Simulation summary

Formula; Space group; Method; Volume [Å³ per atom]; measured
UPSe; #129; DFT-r2SCAN; 22; volume 21.30 Å³/atom (diffraction)